DFT results

Compound, Symmetry, System, Functional, Remark, Result, measured
BaAlGeH, P3m1, -2.25% uniaxial strain along [0001], PBE0@PBE, -, calculated smallest direct gap 2.145 eV, -
PbMgRh₂Li₄, No. 160, -, PBE, -, calculated band gap 0.00 eV, -
lanthanum orthoferrite, No. 74, -, TPSS, -, density of states within about 0.2 eV of the Fermi level 0.513 states/eV per atom; spin polarisation near the Fermi level -63.21 %; largest spin moment on one atom 2.667 μB, "LaFeO3 (orthorhombic perovskite, Pnma): ordered moment = 4.6 μB (for Fe)"
AlB₇P₈, No. 25, -, r²SCAN+D3(BJ), -, hole mass (harmonic mean over directions) 0.439 m_e, -
Nb₂TiN₃, No. 12, -, PBE, -, lattice constant a 5.344 Å; lattice constant b 9.242 Å; lattice constant c 5.351 Å; density 7.336 g/cm³; mean distance to the nearest neighbour 2.144 Å; β of the conventional cell 109.2 °, -
Sn₂VSe₆, No. 164, [1-100]–[0001] shear strain: +2.25%, PBE+D3(BJ), -, net magnetic moment 0.13 μB/atom, -
WNbS₂Se₂, -, "sheet, ε_biax = +3% in plane", PBEsol, doubtful, work function 5.85 eV, -
Al₆P₅As, No. 156, in the unit cell of Ga₆P₅As, HSE06@PBE, -, calculated smallest direct gap 2.753 eV, -
silver(I) metaphosphate, No. 160, -, HSE06@PBE, -, calculated band gap 3.04 eV, -
Cr₂MoSi₆, No. 21, "+1% (001) biaxial strain, out-of-plane dimension fixed", PBE, -, mean distance to the nearest neighbour 2.488 Å; shortest distance from Mo to its first shell of neighbours 2.561 Å; longest distance from Mo to its first shell of neighbours 2.622 Å, -
Cd4HgSe5, I-4m2, -, PBEsol, -, formation energy -0.49 eV/atom, -
W₃Nb₂C₂N₃, No. 6, +2% isotropic strain within the (010) plane, PBEsol, -, density of states within about 0.2 eV of the Fermi level 0.167 states/eV per atom, -